Simulation summary

rigid-ion Morse (force field) gives ordered Ba$_{0.5}$Sr$_{0.5}$ZrO$_3$ [Pmm2, No. 25] (remark: doubtful) a Hill-averaged shear modulus G$_H$ of 101.7 GPa, an E$_{VRH}$ of 257.0 GPa, a VRH Poisson's ratio of 0.263, a polycrystalline longitudinal elastic wave velocity v$_l$ of 7.429 km s⁻¹, a transverse sound velocity v$_t$ of the polycrystalline aggregate of 4.212 km s⁻¹ and a θ$_D$^el of 570.7 K. PET-OMat-S (machine-learned potential) gives InBiS$_2$ [P$\bar{6}$m2, No. 187] (at 6 GPa) a volume of 25.2 Å^3/atom. PET-OMat-S (machine-learned potential) gives FeCo$_2$Pd [C2/m, No. 12] a volume of 12.6 Å^3/atom. DFT (PBEsol) predicts that a two-dimensional crystal of HfSeTe (strained +2.4% along both in-plane axes) has a theoretical electronic band gap of 0.00 eV. SCAN predicts that NbMoAs4 [Cm] (+2.4% uniaxial strain along [010], other dimensions held) has a theoretical electronic band gap of 0.00 eV. DFT (PBEsol) predicts that ordered Si$_{0.75}$Sn$_{0.25}$ [Cm, No. 8] has an average of the 7 shortest interatomic distances from the Si site of 2.789 Å. PET-OMat-S (machine-learned potential) predicts that Nb$_2$AlC MAX phase ((0001) biaxial strain, ε = -1.5%) has a strain energy of 4.999 meV/atom and a mean biaxial stress (tension positive) of -3.801 GPa. DFT (PBE) predicts that CsICl$_2$ [R$\bar{3}$m, No. 166] has a volume of 38.6 Å^3/atom. When it is measured, the volume is 35.27 Å³/atom (diffraction). r²SCAN+rVV10 gives Sn$_2$TaSe$_3$Te$_3$ [P3m1, No. 156] a theoretical electronic band gap of 0.00 eV. SevenNet-l3i5 (machine-learned potential) predicts that defect chalcopyrite CdGa$_2$Se$_4$ ((001) biaxial strain, ε = -1%) has a strain energy of 0.611 meV/atom and a mean biaxial stress (tension positive) of -0.363 GPa. PW91 predicts that Ge$_2$As$_2$STe$_4$ [Cm, No. 8] (remark: doubtful: the gap is so narrow that the bands may be crossed or inverted) has a theoretical electronic band gap of 0.13 eV. PET-MAD-S 1.6 (machine-learned potential) predicts that Co$_4$Pt$_2$TiNiAl$_8$ [Imm2, No. 44] ((001) biaxial strain, ε = +3%) has a strain energy of 17.65 meV/atom and a mean biaxial stress (tension positive) of 6.684 GPa.